According to r2SCAN+rVV10, Mg2ScCl7 (space group C2/m) has a mean atomic volume of 23.5 Å3/atom.

At the PBE level, chromium antimony triselenide (CrSbSe3) (space group Pnma) shows a mean atomic volume of 24.3 Å3/atom.

According to r2SCAN+U+rVV10, ordered TlTiBr0.5Cl2.5 (space group C2) has a mean atomic volume of 26.1 Å3/atom.

At the r²SCAN level, RbCrCl3 (space group C2/m) shows a mean atomic volume of 26.8 Å3/atom.

According to r2SCAN+U, pyrochlore Hg2Ni2OF6 has a mean atomic volume of 12.7 Å3/atom. Experimentally, it has a volume of 12.51 Å³/atom (diffraction).

At the r²SCAN level, CaAl2P2 (space group R-3m) shows a mean atomic volume of 21.4 Å3/atom.

According to r2SCAN+rVV10, tellurium trioxide (TeO3) (space group R-3) has a mean atomic volume of 13.7 Å3/atom. Experiment gives TeO3 (R-3c) a volume of 11.27 Å³/atom (diffraction).

According to r2SCAN+U, Tl2NiMnCl6 (space group P4/mbm) has a mean atomic volume of 23.9 Å3/atom.

According to r²SCAN, NaAu2 (space group P63/mmc) has a mean atomic volume of 20.3 Å3/atom. Measurements on NaAu2 (Fd-3m) find a volume of 20.16 Å³/atom (diffraction).

At the PBE level, Li5Cu2O7(O2)3 (space group P1) shows a mean atomic volume of 10.9 Å3/atom.

At the r2SCAN+U+rVV10 level, cobaltic oxide (Co2O3) (space group C2/m) shows a mean atomic volume of 10.4 Å3/atom.

According to r²SCAN, VCr (space group Cmmm) has a mean atomic volume of 12.8 Å3/atom.

According to r2SCAN+D4, nitrogen dioxide (NO2) (space group Im-3) has a mean atomic volume of 17.7 Å3/atom. In experiments on NO2 (P21/c), the volume is 13.54 Å³/atom (228 K, diffraction).

According to r²SCAN, KLaNb2O7 (space group Amm2) has a mean atomic volume of 15.2 Å3/atom.

According to r²SCAN, Na2TlInS4 (space group I-4) has a mean atomic volume of 27.2 Å3/atom.

According to r²SCAN, Ni10Rh3H5 (space group C2/m) has a mean atomic volume of 8.9 Å3/atom.